With PET-OMat-S (machine-learned potential), we obtain for a nanosheet of ordered In$_{0.5}$Ga$_{0.5}$Se (+0.8% uniaxial strain in its plane, at right angles to a shortest lattice vector) (remark: without LO-TO splitting) a highest-frequency Γ mode without LO–TO splitting of 252 cm⁻¹.
Calculations on PbSiO$_3$ (#221) (+1.6% biaxial strain in the (111) plane, other dimensions held) with GGA-PBE (remark: without LO-TO splitting) yield a highest-frequency Γ mode without LO–TO splitting of 499 cm⁻¹.
With GGA-PBE, we obtain for Na2TeCl3Br3 (R3m) (remark: without LO-TO splitting) a highest-frequency Γ mode without LO–TO splitting of 257 cm⁻¹.
With PET-MAD-S 1.6 (machine-learned potential), we obtain for Au$_3$KS$_2$ (#12) (remark: without LO-TO splitting) a highest-frequency Γ mode without LO–TO splitting of 366 cm⁻¹.
With GGA-PBE, we obtain for TaW2 (I4/mmm) (remark: without LO-TO splitting) a highest-frequency Γ mode without LO–TO splitting of 206 cm⁻¹.
With GGA-PBE, we obtain for WMo2 (P-3m1) (remark: without LO-TO splitting) a highest-frequency Γ mode without LO–TO splitting of 233 cm⁻¹.
With GGA-PBE, we obtain for AlBa$_2$SbO$_6$ (#123) (remark: without LO-TO splitting) a highest-frequency Γ mode without LO–TO splitting of 637 cm⁻¹.
Calculations on beta′-AgMg (+1.5% biaxial strain in the (111) plane, other dimensions held) with SevenNet-0 (machine-learned potential) (remark: without LO-TO splitting) yield a highest-frequency Γ mode without LO–TO splitting of 171 cm⁻¹.
With GGA-PBE, we obtain for wurtzite BeTe (#186) (-1.2% biaxial strain in the (0001) plane) (remark: without LO-TO splitting) a highest-frequency Γ mode without LO–TO splitting of 501 cm⁻¹. Experimentally, BeTe (F-43m) has a highest zone-centre phonon of 461 cm⁻¹ (film, Raman scattering).
With MACE-MPA-0 (machine-learned potential), we obtain for VWHfC$_3$ (#164) (at 5 GPa) (remark: without LO-TO splitting) a highest-frequency Γ mode without LO–TO splitting of 658 cm⁻¹.
Calculations on α2-AlTi$_3$ (+3.6% shear strain between [0001] and [1-100]) with r²SCAN (remark: without LO-TO splitting) yield a highest-frequency Γ mode without LO–TO splitting of 323 cm⁻¹.
With PET-OMat-S+D3(BJ) (machine-learned potential), we obtain for ordered ZnS$_{0.5}$Se$_{0.5}$ (#115) (remark: without LO-TO splitting) a highest-frequency Γ mode without LO–TO splitting of 287 cm⁻¹.
Calculations on WGeSi (#8) with SevenNet-0 (machine-learned potential) (remark: without LO-TO splitting) yield a highest-frequency Γ mode without LO–TO splitting of 316 cm⁻¹.
With GGA-PBEsol, we obtain for Ag$_3$PO$_4$ (#218) (remark: without LO-TO splitting) a highest-frequency Γ mode without LO–TO splitting of 943 cm⁻¹.
Calculations on InLiSe$_2$ (#156) with GGA-PBEsol (remark: without LO-TO splitting) yield a highest-frequency Γ mode without LO–TO splitting of 400 cm⁻¹.
Calculations on Al$_4$N$_3$P (#156) with PET-OMat-S (machine-learned potential) (remark: without LO-TO splitting) yield a highest-frequency Γ mode without LO–TO splitting of 740 cm⁻¹.
Calculations on ordered Sn$_{0.5}$Ge$_{0.5}$ (#186) with GGA-PBE (remark: without LO-TO splitting) yield a highest-frequency Γ mode without LO–TO splitting of 223 cm⁻¹.
With SevenNet-0+D3(BJ) (machine-learned potential), we obtain for Mg$_2$GeHfO$_6$ (#146) (remark: without LO-TO splitting) a highest-frequency Γ mode without LO–TO splitting of 679 cm⁻¹.
Calculations on WSi$_2$ (#71) (on the lattice of TiSi2) with GGA-PBEsol (remark: without LO-TO splitting) yield a highest-frequency Γ mode without LO–TO splitting of 361 cm⁻¹. When WSi2 (I4/mmm) is measured, the highest zone-centre phonon is 450 cm⁻¹ (film, Raman scattering).
With GGA-PBEsol, we obtain for Ga$_2$CS (#156) (+3.6% biaxial strain in the (10-10) plane, other dimensions held) (remark: without LO-TO splitting) a highest-frequency Γ mode without LO–TO splitting of 604 cm⁻¹.
Calculations on Pb2RuNbO6 (P4/mmm) with MACE-MPA-0 (machine-learned potential) (remark: without LO-TO splitting) yield a highest-frequency Γ mode without LO–TO splitting of 619 cm⁻¹.
Calculations on B2 AlCo (-0.5% biaxial strain in the (110) plane) with GGA-PBE (remark: without LO-TO splitting) yield a highest-frequency Γ mode without LO–TO splitting of 336 cm⁻¹.
With r²SCAN, we obtain for a nanosheet of MgB$_2$H$_8$ (remark: without LO-TO splitting) a highest-frequency Γ mode without LO–TO splitting of 2637 cm⁻¹.
With GGA-PBEsol, we obtain for smithsonite (ZnCO$_3$) (#167) (remark: without LO-TO splitting) a highest-frequency Γ mode without LO–TO splitting of 1401 cm⁻¹. In experiments on it, the highest zone-centre phonon is 1408 cm⁻¹ (powder, Raman).
Calculations on CrTiC$_2$ (#166) (-1.2% uniaxial strain along [0001]) with GGA-PBEsol (remark: without LO-TO splitting) yield a highest-frequency Γ mode without LO–TO splitting of 737 cm⁻¹.
With LDA, we obtain for hcp Al (#194) (remark: without LO-TO splitting) a highest-frequency Γ mode without LO–TO splitting of 315 cm⁻¹.
With GGA-PBE, we obtain for a sheet of VSe2 (remark: without LO-TO splitting) a highest-frequency Γ mode without LO–TO splitting of 352 cm⁻¹.
With MACE-MPA-0 (machine-learned potential), we obtain for CSi$_3$O$_8$ (#12) (remark: without LO-TO splitting) a highest-frequency Γ mode without LO–TO splitting of 1002 cm⁻¹.
Calculations on Pb$_4$ZnSe$_4$S$_4$ (#160) with PET-OMAD-S (machine-learned potential) (remark: without LO-TO splitting) yield a highest-frequency Γ mode without LO–TO splitting of 294 cm⁻¹.
Calculations on ordered Cd$_{0.25}$Zn$_{0.75}$S$_{0.5}$Se$_{0.5}$ (#160) with r²SCAN (remark: without LO-TO splitting) yield a highest-frequency Γ mode without LO–TO splitting of 334 cm⁻¹.
With GGA-PBEsol, we obtain for In$_3$PAs$_2$ (#25) (-1% biaxial strain in the (001) plane) (remark: without LO-TO splitting) a highest-frequency Γ mode without LO–TO splitting of 318 cm⁻¹.
With PET-OMAD-S (machine-learned potential), we obtain for B$_5$NP$_2$As$_2$ (#160) (remark: without LO-TO splitting) a highest-frequency Γ mode without LO–TO splitting of 975 cm⁻¹.